## Ti6CoGa2 in P-62m
PBE results
theoretical density: 5.59 g/cc
energy relative to competing phases: -1 meV/atom
E_coh: 5.03 eV per atom
D(EF): 1.42 per eV per atom

## Ag2HgS2 in P21/c
r2SCAN results
K0: 45 GPa

## SrNi2Si2 in I4/mmm
PBE results
ΔEf: -0.6 eV per atom

## Ti8MoIr in P4/n
r2SCAN results
theoretical density: 6.79 g/cc
energy relative to competing phases: 19 meV/atom
E_coh: 5.29 eV per atom
D(EF): 1.33 per eV per atom

## N3S4Cl in Cmcm
r2SCAN results
ΔEf: 0.4 eV per atom

## AuCd-type MoIr
r2SCAN results
theoretical density: 16.18 g/cc
energy relative to competing phases: -72 meV/atom
D(EF): 0.65 per eV per atom

## matlockite-type BaClF in P4/nmm
r2SCAN results
average volume per atom: 23 A^3/atom
observed: volume 23.25 Å³/atom (diffraction)

## Sr2NHF2 in P3m1
r²SCAN+rVV10 results
net magnetic moment μ: 0.0 μB per atom

## Hf6CoIn in P4mm
r2SCAN results
net magnetic moment μ: 0.1 μB per atom

## KCu3PtO6 in R-3m
r2SCAN results
calculated Eg: 0.0 eV

## YBiThO6 in P1
r2SCAN results
average volume per atom: 14 A^3/atom

## Ce2Ni2Sn in Immm
r2SCAN results
ΔEf: -0.5 eV per atom

## LiAuF4 in C2/c
r2SCAN results
theoretical density: 6.04 g/cc
energy relative to competing phases: -92 meV/atom
E_coh: 3.34 eV per atom

## K4NbSb3O12 in R-3m
r2SCAN results
average volume per atom: 15 A^3/atom

## TiFeAs in P4/nmm
r²SCAN+rVV10 results
average volume per atom: 14 A^3/atom

## Na4HgAs2 in Immm
r²SCAN+rVV10 results
net magnetic moment μ: 0.0 μB per atom

## U4Ru7Sb6 in Im-3m
PBE results
average volume per atom: 20 A^3/atom

## LiSrP in P-6m2
LAK results
calculated Eg: 1.4 eV

## Pt2Te3 in P21/m
optB86b-vdW results
net magnetic moment μ: 0.0 μB per atom

## Z-phase CrTaN in P4/nmm
r2SCAN results
maximum local magnetic moment: 0.95 μ_B
saturation magnetisation μ_0M_s: 0.00 T
magnitude of the spin polarization at the Fermi level: 0.0 %
energy advantage of parallel spin alignment over the best alternative arrangement: -13 meV per magnetic atom

## CsKCoO3 in Aem2
r²SCAN+U results
net magnetic moment μ: 0.0 μB per atom

## La2Ac2N2Te3 in C2/m
r²SCANh results
calculated direct gap Eg^dir: 2.10 eV
theoretical density: 6.90 g/cc

## U2PN2 in P-3m1
r2SCAN results
average volume per atom: 17 A^3/atom

## SrFeBe2H8 in P-3m1
HSE06 results
calculated direct gap Eg^dir: 3.85 eV